Calculated properties

We ran DFT-r2SCAN on μ-Nb6Co7 and found that its bulk modulus K is 201 GPa. When the strontium vanadium oxide Sr3V2O8 (R-3m, #166) is calculated with DFT-HSE06, the theoretical lowest direct bandgap is 5.48 eV. As measured, it has a band gap of 3.45 eV (powder, 295 K, UV-visible diffuse reflectance). When La5Ni6 intermetallic (Cmmm, #65) is calculated with DFT-r2SCAN, the crystal density is 7.26 g/cm^3, the energy relative to competing phases is 9 meV atom⁻¹, the cohesive energy Ec is 4.58 eV per atom and the Fermi-level density of states is 0.88 per eV per atom. We ran strained cells' levels (r2SCAN, without spin-orbit coupling) on Ga2AlTe3 (C2/m) (temperature: 600, bands: hse06, carriers: holes, doping: 19) and found that its deformation potential constant for holes is 2.0 eV. We ran DFT-r2SCAN on Ta4SiC2 (Cmcm, #63) and found that its crystal density is 13.71 g/cm^3, its energy relative to competing phases is 65 meV atom⁻¹, its cohesive energy Ec is 8.02 eV per atom and its Fermi-level density of states is 0.30 per eV per atom. We ran DFT-r2SCAN on alpha-Zn2V2O7 (C2/c, #15) (remark: without LO-TO splitting) and found that its top zone-centre optical mode is 979 1/cm. We ran DFT-r2SCAN on the potassium beryllium oxide K2BeO2 (P2_1/c, #14) and found that its bulk modulus K is 40 GPa. When HfSi2O6 (C2/c, #15) (temperature: 300, mass of: Si, mass: 178.5) is calculated with Boltzmann equation in r2SCAN, with Si's mass set to 178.5, the relative coherence contribution to the lattice thermal conductivity at 300 K (BTE, r2SCAN, one element's mass changed) is 2.76 %, the four-phonon contribution to the total scattering rate of heat-carrying phonons at 300 K with one element's mass modified (BTE, r2SCAN) is 9.3 %, the phonon MFP at 50% κL accumulation at 300 K from the r2SCAN BTE with the atomic mass of one element modified is 72.8 nm, the BTE-calculated LTC along the a axis at 300 K using r2SCAN with one element assigned a different mass is 7.96 W m-1 K-1, the phonon thermal conductivity along the b axis at T = 300 K from r²SCAN Boltzmann transport calculations with the mass of one atomic species modified is 7.44 W m-1 K-1 and the c-axis lattice thermal conductivity at 300 K from the Boltzmann transport equation in r2SCAN with the atomic mass of one element altered is 11.06 W m-1 K-1. When a (0 0 1) slab of strontium titanium oxide SrTi4O9 (Pmmn, #59) is calculated with DFT-r2SCAN, the E_surf is 0.72 J m⁻². We ran DFT-r2SCAN on a (1 0 9) slab of Mn2Fe3Al4 intermetallic (I4/mmm, #139) and found that its E_surf is 1.53 J m⁻². When the zirconium tantalum carbide ZrTa2C3 (P-3m1, #164) is calculated with DFT-r2SCAN, the ρph(300 K) along the best-conducting direction (r2SCAN) is 19.35 μΩ cm, the r2SCAN electrical resistivity anisotropy ratio (max/min) is 1.07, the ρph(77 K) from Ziman's formula with r2SCAN is 2.66 μΩ cm, the phonon-limited temperature coefficient of resistivity α (r2SCAN, 300 K) is 0.423 % per K, the Drude relaxation time at 300 K (r2SCAN) is 6.1 fs and the r2SCAN plasma frequency is 6.32 eV. When the titanium gold carbide Ti5Au2C3 (R-3m, #166) is calculated with DFT-r2SCAN, the average interband ε2 from 800 to 2500 nm is 44.4, the average C_abs/V of a small sphere in water (λ = 700–1350 nm) is 5.4 μm² per μm³ and the average C_abs/V of a small sphere in water (λ = 400–700 nm) is 15.4 μm² per μm³. When La2YIr intermetallic (Pnma, #62) (wavelength: 633, thickness: 10) is calculated with DFT-PBEsol, the average C_abs/V of a small sphere in water (λ = 400–700 nm) is 17.6 μm² per μm³, the average C_abs/V of a small sphere in water (λ = 700–1350 nm) is 4.6 μm² per μm³ and the average interband ε2 from 800 to 2500 nm is 54.2. When α-ZrF4 is calculated with an optimally tuned hybrid (PBE-based, with a spin-orbit correction), the theoretical band gap indirectness (E_dir − Eg) from the optimally tuned hybrid is 0.00 eV. When the terbium aluminum germanide Tb2AlGe3 (Pnma, #62) is calculated with DFT-r2SCAN, the shear modulus μ is 44 GPa and the E is 111 GPa. We ran DFT-r2SCAN on the thorium cobalt germanide ThCo2Ge2 (I4/mmm, #139) and found that its shear modulus μ is 75 GPa and its E is 192 GPa. We ran the Bethe-Salpeter equation for an X-ray absorption spectrum (on r2SCAN's bands) on PrNHCl (Pnma) and found that its BSE absorption cross-section at the first N K-edge peak is 2.47 Mb. When La3Te2S (P-3m1) is calculated with r2SCAN+rVV10, the bulk modulus K is 67 GPa. When the radium copper oxide Ra2Cu3O5 (Cmmm, #65) is calculated with r2SCAN+U, the theoretical VBM–CBM gap is 1.06 eV. We ran DFT-r2SCAN on Sc2(CN2)3 (R-3c, #167) and found that its vertical energy gap from the conduction band edge to the next band up is 0.19 eV, its smallest energy separation to the next band among states near the valence band maximum is 0.00 eV, its effective hole mass mh* along the direction of smallest mass is 1.26 mₑ, its mh* along the heaviest direction is 4.82 mₑ, its splitting between the spin-up and spin-down valence band maxima is 0.00 eV and its VB1–VB2 splitting at the VBM is 0.07 eV. When Cu2HgSiTe3S (Cm) is calculated with DFT-HSE06, the theoretical lowest direct bandgap is 0.89 eV. We ran DFT-r2SCAN on a (10-13) slab of Cu2HfGa intermetallic (P6_3/mmc, #194) and found that its E_surf is 1.96 J m⁻². When Cu2CdGeTe3S (Cm, #8) is calculated with QSGW with the vertex, the Eg (QSGW with vertex corrections) is 0.97 eV and the vertex-corrected QSGW direct band gap is 0.97 eV. When the scandium nickel silicide ScNi2Si2 (I4/mmm, #139) is calculated with phonons alone in r2SCAN, at 300 K, the conduction-electron mean free path at 300 K calculated with r2SCAN plus any correction for spin-orbit interaction is 6.6 nm and the phonon contribution to the electrical resistivity at 300 K is 16.00 μΩ cm. When Ba2FeUO6 (Fm-3m) is calculated with r2SCAN+U, the theoretical lowest direct bandgap is 2.86 eV. When Ba2As2O7 (P-1, #2) is calculated with DFT-r2SCAN, the highest Γ-point phonon frequency without LO–TO splitting is 902 1/cm, the Raman scattering efficiency of the strongest peak in the 120–400 cm⁻¹ range is 22.5 10⁻⁹ per cm and steradian, the Raman area ratio A_peak/A_total (strongest peak within 120–400 cm⁻¹ over full spectrum) is 5 % and the differential Raman cross-section per unit volume summed over all non-LO lines between 120 and 400 cm⁻¹ is 172.1 10⁻⁹ per cm and steradian. When ZrSiO4 (I4_1/amd, #141) is calculated with DFT-r2SCAN, the ε(0) is 12.4. In experiments on it, the static permittivity is 12 (zircon, 293 K). When the mercury zinc tin arsenide HgZnSn2As4 (I-4, #82) is calculated with r2SCAN+rVV10, the MFP below which phonons contribute 50% of κ_lat at 300 K (r²SCAN, BTE) is 104.9 nm and the four-phonon (4ph) share of scattering among the phonons responsible for heat transport at 300 K from the Peierls–Boltzmann equation in r2SCAN is 26.4 %. We ran DFT-r2SCAN on the calcium aluminum oxide Ca6Al2O (C2/m, #12) and found that its crystal density is 2.14 g/cm^3, its energy relative to competing phases is 52 meV atom⁻¹, its cohesive energy Ec is 3.31 eV per atom and its Fermi-level density of states is 0.37 per eV per atom. When CdSiAsP (I2_12_12_1, #24) is calculated with TASK, the theoretical difference between the minimum direct gap and the fundamental gap with the TASK functional is 0.03 eV. When Pb2WO5 (C2/m) is calculated with Boltzmann equation in r2SCAN, the r2SCAN Boltzmann-equation mean phonon linewidth relative to frequency at 300 K is 20.49 %. We ran Boltzmann equation in r2SCAN+U on inverse trirutile Cr2WO6 (P4_2/mnm, #136) and found that its κC/(κP + κC) at T = 300 K (r2SCAN+U phonon BTE) is 1.36 % and its mean phonon Γ/ω (r2SCAN+U, 300 K) is 0.8 %.